Crystal; Symmetry; System; Theory; Remark; Result; experiment
layered hexagonal AlN; P63/mmc; +2.4% uniaxial strain along [0001], other dimensions held; DFT (LDA); -; computed minimum direct band gap 3.034 eV; AlN (F-43m): smallest direct gap 5.93 eV (film, spectroscopic ellipsometry)
Fe6 Ge6 Zr1; P6/mmm; -; DFT-PBE; -; net magnetic moment μ 0.86 μB/atom; -
Hf3 O8 Ti1; P-4m2; -; DFT-PBEsol; -; average volume per atom 10.5 Å^3/atom; -
Ge1 Sb3 Sc1 Te7; P3m1; -; rev-vdW-DF2; -; orientationally averaged effective hole mass (harmonic average) 0.128 m0; -
Cu2 Ni1 Ru1; Cm; -; DFT-r2SCAN; -; net magnetic moment μ 0.28 μB/atom; -
MgSnO3; C2/m; on the lattice of CdSnO3; HSE06@PBE; -; computed energy band gap 2.55 eV; MgSnO3 (phase not stated): optical gap 3.38 eV (film, direct allowed, spray-deposited from 1:1 Mg:Sn solution, annealed at 500 C, Tauc plot)
Cd1 Mg1 S1 Se1; P3m1; +1.5% biaxial strain in the (11-20) plane; DFT (LDA); -; electron band mass 0.14 m0; -
Fe1 Pd1; Pm-3m; -; DFT (LDA); not the ground state; "average DOS within approximately ±0.2 eV of the Fermi level 1.498 states/eV per atom; average electron speed at the Fermi level 2.667 10⁵ m/s; degree of spin polarisation around E_F -87.17 %; maximum local spin moment 2.864 μB"; Fe1 Pd1 (CuAuI type, P4/mmm): ordered moment 2.85 μB (for Fe)
CdI2-type HfSe2; -; -; PBE+D3(BJ); without LO-TO splitting; ω_max(Γ) 220 cm-1; -
Hf5SiN8; I-4; at 2 GPa; HSE06@PBE; -; computed minimum direct band gap 2.725 eV; -
Ba1 O6 Sr1 Ti2; P4/mmm; -1% uniaxial strain along [110]; rigid-ion Morse (force field); -; average volume per atom 12.4 Å^3/atom; -
In2Ga2SSe3; P3m1; +1% biaxial strain in the (0001) plane; SCAN; -; electron band mass 0.14 m0; -